When MgPb₂SnTe₃S (Pm) is calculated with GGA-PBEsol, the incompressibility is 38 GPa.
We ran GGA-PBEsol on Fe₂CoPb intermetallic (F4̄3m) and found that its incompressibility is 162 GPa.
When ordered RuGe₀.₅Si₀.₅ (Fm3̄m) is calculated with MACE-MPA-0 (machine-learned potential), the incompressibility is 289 GPa.
We ran GGA-PBEsol on Ti₅Ru intermetallic (Cmmm) and found that its incompressibility is 141 GPa.
We ran PET-MAD-S 1.6 (machine-learned potential) on RbKCl₂F₂ (Cmcm) and found that its incompressibility is 24 GPa.
We ran BLYP on LaPbSbO₆ (P312) and found that its incompressibility is 106 GPa.
When BaSr₂GaO (barium strontium gallium oxide) (P4/mmm) is calculated with SOGGA, the incompressibility is 41 GPa.
When HgZrPd (P4/nmm) is calculated with SevenNet-l3i5 (machine-learned potential), the incompressibility is 67 GPa.
When Rb₂CsKAg₄S₄ (C2/m) is calculated with PET-OMat-S (machine-learned potential), the incompressibility is 30 GPa.
When Ba₃SrHf₂SeS₇ (P1) is calculated with MACE-MPA-0 (machine-learned potential), the incompressibility is 28 GPa.
We ran GAM on Pb₃SnTe₄ (lead tin telluride) (C2/m) and found that its incompressibility is 30 GPa.
We ran GGA-PBEsol on LaGaF₆ (lanthanum gallium fluoride) (R3̄) and found that its incompressibility is 5 GPa.
When RbInS₂ (rubidium indium sulfide) (I4/mcm) is calculated with GGA-PBEsol, the incompressibility is 25 GPa.
When KBaV2O6 (Fm-3m) is calculated with GGA-PBEsol, the incompressibility is 193 GPa.
When B3 magnesium oxide is calculated with PET-OMAD-S (machine-learned potential), the incompressibility is 118 GPa. Experiment gives MgO (phase not stated) a bulk modulus of 156 GPa (isothermal, Murnaghan fit to 94.1 GPa, diamond anvil compression).
We ran PET-OMat-S (machine-learned potential) on YLuNi₂Sb₂ (yttrium lutetium nickel antimonide) (P4̄m2) (m/n superlattice, m = 1, n = 1) and found that its incompressibility is 90 GPa.
When CoRh₃Si₈ (cobalt rhodium silicide) (Pm3̄m) is calculated with GGA-PBEsol, the incompressibility is 171 GPa.
When La₂CdAl₇ intermetallic (P4mm) is calculated with GGA-PBEsol, the incompressibility is 73 GPa.
We ran GGA-PBEsol on Hf₃Sb (hafnium antimonide) (Pm3̄n) and found that its incompressibility is 121 GPa.
When V₈MoWAl₂ intermetallic (I4/mmm) is calculated with PET-OMat-S (machine-learned potential), the incompressibility is 170 GPa.
We ran GGA-PBEsol on BeLi₂Cl₄ (beryllium lithium chloride) (I4̄2m) and found that its incompressibility is 18 GPa.
We ran GGA-PBEsol on delafossite copper aluminum oxide (R3̄m) and found that its incompressibility is 182 GPa. In the lab, it shows a bulk modulus of 200 GPa (high-pressure X-ray diffraction).
When Cs2SrMnI6 (Fm-3m) is calculated with HSEsol, the incompressibility is 19 GPa.
When LaCo₂Ga₅ intermetallic (Immm) is calculated with SevenNet-l3i5 (machine-learned potential), the incompressibility is 98 GPa.
When InAl₄BSb₆ (P3m1) is calculated with SevenNet-0 (machine-learned potential), the incompressibility is 48 GPa.
We ran PET-MAD-S 1.6 (machine-learned potential) on NaLiNb₂O₄ (sodium lithium niobium oxide) (P6̄m2) (m/n superlattice, m = 2, n = 2) and found that its incompressibility is 136 GPa.
When Rb2CaMgAs2 (P-4m2) is calculated with SOGGA, the incompressibility is 25 GPa.
We ran GGA-PBEsol on NaIn₂GaI₄ (sodium indium gallium iodide) (P2/m) and found that its incompressibility is 18 GPa.
When Mg₂HgZn₃O₆ (magnesium mercury zinc oxide) (P3m1) is calculated with GGA-PBEsol, the incompressibility is 125 GPa.
When WSnO4 (Cmmm) is calculated with r2SCAN meta-GGA, the incompressibility is 219 GPa. In the lab, WSnO4 (Pnna) shows a bulk modulus of 73.6 GPa (synchrotron powder XRD in a diamond-anvil cell).
When MgAg2SiSe4 (I-4) is calculated with HSE06 hybrid DFT, the incompressibility is 50 GPa.
We ran PET-OMAD-S (machine-learned potential) on Sc3SnO (Pm-3m) and found that its incompressibility is 101 GPa.